Computed values

* Th6Mn23-type Fe$_{23}$Y$_6$: r2SCAN meta-GGA calculated band gap 0.0 eV
* CuYSrS$_3$ (Pnma): r²SCAN+rVV10 mean atomic volume 21 Å3/atom
* VMgCsF$_6$ (Imma): Boltzmann equation in r²SCAN+U (remark: without scattering by spins) maximum-to-minimum directional phonon thermal conductivity ratio at room temperature from r²SCAN+U 1.3, lattice thermal conductivity along the least conductive direction at room temperature (r2SCAN+U) 1.45 W/mK, orientation-averaged phonon thermal conductivity at room temperature from r²SCAN+U Boltzmann transport calculations 1.65 W/mK
* Ga$_5$CoSc (P4/mmm), (102) surface plane, spin-unpolarized: r2SCAN meta-GGA WF 4.4 eV
* V$_3$IrO$_9$ (C2/c): r²SCAN with the gap of HSE06, with independent particles optical constant k of the film at 248 nm 1.07, film RI at 248 nm 2.16
* ordered Mg$_{0.4}$Hg$_{0.2}$Zn$_{0.4}$Se (Cmc2$_1$), temperature: 300: Boltzmann equation in r²SCAN+rVV10 isotropic average of the lattice thermal conductivity tensor at room temperature (Boltzmann transport, r2SCAN meta-GGA) 1.91 W/mK, smallest principal value of the lattice thermal conductivity tensor at room temperature from the Boltzmann transport equation with r²SCAN 1.36 W/mK, lattice thermal conductivity anisotropy ratio κ$_{max}$/κ$_{min}$ at room temperature (BTE, r2SCAN) 1.97, average phonon broadening relative to mode frequency at room temperature from the BTE with the r2SCAN functional 2.08 %, r2SCAN BTE coherent share of κ$_{lat}$ at room temperature 8.25 %
* Ba$_3$Si$_2$As$_4$ (C2/c): r2SCAN meta-GGA density ρ 4.61 g/cm3, ΔE vs. competing phases -13 meV/atom, cohesive energy per atom 3.99 eV atom⁻¹
* hexagonal lithium peroxide (P6$_3$/mmc): HSE06 hybrid DFT calculated lowest direct bandgap 4.40 eV [expt.: optical gap = 3.0 eV (powder, 295 K, UV/Vis diffuse reflectance)]
* Na5WO4N (Cmc21): r²SCAN+rVV10 density ρ 4.25 g/cm3, ΔE vs. competing phases -10 meV/atom, cohesive energy per atom 4.49 eV atom⁻¹
* lanthanum vanadate (LaVO$_4$) (P2$_1$/c): HSE06 hybrid DFT calculated band gap 5.2 eV [expt.: band gap = 3.4 eV (monoclinic monazite, powder, 300 K, diffuse reflectance)]
* Ga$_4$GeSb$_2$Se (I$\bar{4}$), temperature: 600, bands: hse06, carriers: electrons, doping: 19: AMSET without the carriers' screening of phonons (r²SCAN's bands fitted to HSE06's, with spin-orbit coupling) POP share of the total electron scattering rate at 600 K (pure crystal) 84 %, polar optical phonon scattering rate of electrons in the pure crystal at 600 K 15.8 per ps, n-type electrical conductivity from AMSET at a carrier density of 10¹⁹ cm⁻³ and T = 600 K 626 S/cm, Seebeck coefficient calculated with AMSET at 600 K and an electron concentration of 10¹⁹ cm⁻³ -225 uV/K
* ordered InSe$_{0.5}$S$_{0.5}$ (P3m1), (10$\bar{1}$4) surface plane: r²SCAN+rVV10 (remark: perhaps lowered by a distortion) specific surface energy 0.2 J m-2
* ordered Cd$_{0.5}$Zn$_{0.5}$Se (P$\bar{4}$m2): r²SCAN+rVV10 mean atomic volume 25 Å3/atom
* W$_3$Ti (Fm$\bar{3}$m): r2SCAN meta-GGA calculated band gap 0.0 eV
* delafossite AgInO2 (R-3m): r²SCANh calculated lowest direct bandgap 2.36 eV, calculated E$_g$^SOC 1.49 eV, density ρ 7.22 g/cm3, ΔE vs. competing phases -32 meV/atom [expt.: smallest direct gap = 3.0 eV (3-layer polytype, powder, diffuse reflectance), optical gap = 2.1 eV (from a Tauc plot, at an unstated temperature, by diffuse reflectance, on a powder)]
* calcium orthostannate (Ca$_2$SnO$_4$) (Pbam): Boltzmann equation in r²SCAN r2SCAN BTE coherent share of κ$_{lat}$ at room temperature 3.08 %, lattice thermal conductivity anisotropy ratio κ$_{max}$/κ$_{min}$ at room temperature (BTE, r2SCAN) 1.94, smallest principal value of the lattice thermal conductivity tensor at room temperature from the Boltzmann transport equation with r²SCAN 8.72 W/mK, mean relative phonon linewidth at room temperature (r2SCAN) 1.4 %, isotropic average of the lattice thermal conductivity tensor at room temperature (Boltzmann transport, r2SCAN meta-GGA) 11.48 W/mK
* Ni$_6$WTi (Pmm2): r2SCAN meta-GGA magnetic moment 0.0 μB/atom
* Sn$_7$Sc$_3$ (Cmmm): r2SCAN meta-GGA ratio of the two largest principal plasma energies (smaller/larger) 0.96, integrated solar absorptance A$_{sol}$ of an optically flat surface 31 %, visible light transmittance of a film 10 nm thick 15 %, −ε′/ε″ (633 nm) 0.34, R at 633 nm 66 %, reflectance difference between polarizations at 633 nm 3 points
* W$_2$Ti$_2$C$_3$ (R$\bar{3}$m): r2SCAN meta-GGA density ρ 10.73 g/cm3, cohesive energy per atom 7.52 eV atom⁻¹, density of states at the Fermi level 0.265 per eV per atom
* Ca(BrO3)2·H2O (P21/c): r²SCAN0 low-frequency dielectric constant 6
* BaNb2O6 (Pmma): r²SCANh mean atomic volume 14 Å3/atom [expt.: BaNb2O6 (P21/c): volume = 13.86 Å³/atom (diffraction)]
* Co$_{15}$Ti$_2$Y$_2$ (R$\bar{3}$m), (0001) surface plane: r2SCAN meta-GGA specific surface energy 2.2 J m-2
* Sc2GeO5 (C2/c): HSE06 hybrid DFT mean atomic volume 12 Å3/atom
* Bi$_3$CaO$_7$ (Pnma): r²SCAN+rVV10 ΔE$_f$ -1.5 eV atom⁻¹
* 2H-cadmium iodide, (01$\bar{1}$1) surface plane: r²SCAN+rVV10 specific surface energy 0.2 J m-2
* double perovskite barium indium tantalate: perturbation theory (r²SCAN) ε$_∞$ (AMSET input) 4.3
* β-Al2TiO5 (Cmcm): HSE06 hybrid DFT calculated band gap 4.8 eV
* GaPtCa (Pnma): r2SCAN meta-GGA ΔE$_f$ -1.0 eV atom⁻¹
* NiTeO$_4$ (P2$_1$/c), start: r²SCAN: G0W0@r²SCAN G0W0 quasiparticle band gap (r2SCAN starting point) 2.23 eV, minimum direct quasiparticle gap within a single spin channel (G_0W_0, r²SCAN starting point) 2.23 eV, splitting between majority- and minority-spin conduction band minima in r²SCAN-based G0W0 0.00 eV, VBM spin splitting from G0W0 with an r2SCAN starting point 0.00 eV
* HfGeTe$_4$ (Cmc2$_1$): strained cells' stresses (r²SCAN+rVV10) P-wave modulus M as provided to AMSET 57 GPa
* ScLa$_3$S$_6$ (Pnnm): HSE06 hybrid DFT calculated band gap 1.3 eV
* BeCsF$_3$ (Pnma): G0W0@r²SCAN calculated smallest direct gap from G₀W₀, neglecting the electron–hole interaction 11.75 eV